DFT results

Cu<sub>4</sub>ZnAl in C2/m (+1.5% isotropic strain within the (100) plane) was studied in r2SCAN meta-GGA (remark: doubtful: it relaxed to a cell whose proportions differ from the given one's by over 8%), where its min. optical phonon freq. at Γ (imag. as negative) equals 111.7 cm⁻¹.
Within DFT (PBEsol), 27R-silicon carbide (uniaxial strain ε = -1.5% along [1-100]) (remark: without LO-TO splitting) is found to have a highest Γ-point phonon frequency of 946 cm⁻¹. Experimentally, unstrained SiC (3C (zinc blende), F-43m) has a highest zone-centre phonon of 797.5 cm⁻¹ (292 K, FTIR reflectance).
Ag<sub>2</sub>ZrCl<sub>6</sub> in R-3 was studied in DFT-LDA, where its electron effective mass equals 1.35 m₀.
Within DFT (PBEsol), Y2IrPdC in P4/mmm is found to have a formation energy per atom of -0.67 eV atom⁻¹.